First-principles data

Crystal & Symmetry & System & Theory & Remark & Result & measured \\
\hline
monoclinic Cd3AsBr3 & Pm & - & r²SCAN & - & volume 34.4 Å3/atom & - \\
InAlPAs & Pmm2 & - & r2SCAN+D4 & - & volume 24.0 Å3/atom & - \\
monoclinic Mo2GaC & C2/m & - & HSE06 & - & lowest optical phonon frequency at Γ (imaginary shown as negative) 57.34 cm^-1 & - \\
WRuNi2 & I4/mmm & - & HSE06 & - & density of states within about 0.2 eV of the Fermi energy 0.709 states/eV per atom; average Fermi velocity 3.576 10⁵ m/s & - \\
V2PdAgS4 & P-3m1 & - & TM & - & theoretical Eg 0.00 eV & - \\
tetragonal Al2B3N5 & I-4m2 & - & AM05 & - & theoretical smallest direct gap 3.145 eV & - \\
monoclinic CuC4N2H4Cl2 & C2/m & at a pressure of 6 GPa & vdW-DF2 & without LO-TO splitting & highest Γ-point phonon frequency 3206 cm^-1 & - \\
tetragonal K2HgSe2 & I4/mmm & - & r²SCAN & - & theoretical smallest direct gap 2.051 eV & - \\
rhombohedral zinc metasilicate & R3c & - & r²SCAN & - & theoretical smallest direct gap 4.580 eV & - \\
CrB-type scandium monosilicide & - & - & HSE06 & without LO-TO splitting & highest Γ-point phonon frequency 401 cm^-1 & - \\
rhombohedral BaCaBiBr & R-3m & - & PBEsol & - & effective mass of electrons 0.64 m_e & - \\
tetragonal Cu2InBS4 & I-4 & - & r²SCAN & - & volume 17.5 Å3/atom & - \\
tetragonal Rb2PdF5 & P4/mmm & under biaxial strain of -2.4% in the (100) plane & r²SCAN & - & theoretical Eg 0.00 eV & - \\
LaCuOTe & P4/nmm & - & HISS & - & lowest optical phonon frequency at Γ (imaginary shown as negative) 49.16 cm^-1 & - \\
rhombohedral As4Te3 & R-3m & at a pressure of 1.5 GPa & rVV10 & - & lowest optical phonon frequency at Γ (imaginary shown as negative) 39.40 cm^-1 & - \\
tetragonal NiCu4 & I4/m & under biaxial strain of +1.2% in the (001) plane & r²SCAN & without LO-TO splitting & highest Γ-point phonon frequency 241 cm^-1 & - \\
Cu2PtIn & I4/mmm & - & PBEsol & - & single-crystal elastic constant C13 149.8 GPa; single-crystal elastic constant C33 167.8 GPa; single-crystal elastic constant C44 65.17 GPa; ħω_p (directional average) 7.897 eV; ab-plane unscreened plasma frequency 7.847 eV; direction-averaged resistivity scaling figure of merit (ρ0λ) 7.920 10⁻¹⁶ Ω m² & - \\
orthorhombic KLi2Sb & Pmmn & with the lattice vectors of KLi2As & HSEsol & - & theoretical Eg 1.48 eV & - \\
rhombohedral ordered Ga0.75Al0.25P0.5As0.5 & R3m & - & DD-r2SCANH & - & theoretical smallest direct gap 2.149 eV & - \\
rhombohedral cobalt monoxide & R3m & - & HISS & - & volume 11.8 Å3/atom & CoO (Fm-3m): volume 9.71 Å³/atom (diffraction) \\
NaTlSe2S & Cm & - & r²SCAN & - & highest zone-center phonon frequency of the computed cell 341.5 cm^-1; mixing energy relative to NaTlS3 and NaTlSe3 in the Cm structure 26.35 meV atom⁻¹ & - \\
orthorhombic RbCuS & Cmcm & - & r²SCAN & doubtful & hole eff. mass (directional harmonic avg.) 1.302 m_e & - \\
TiIrNiZn & I-4m2 & - & PBEsol+DMFT & - & long-time d-shell moment in the paramagnet (maximum over sites) 0.101 μ_B; largest instantaneous d-shell moment m_inst 1.590 μ_B; mass enhancement m*/m 1.160 & - \\
tetragonal nickel monoboride & I41/amd & - & rev-vdW-DF2 & - & volume 8.0 Å3/atom & NiB (Cmcm): volume 8.02 Å³/atom (diffraction) \\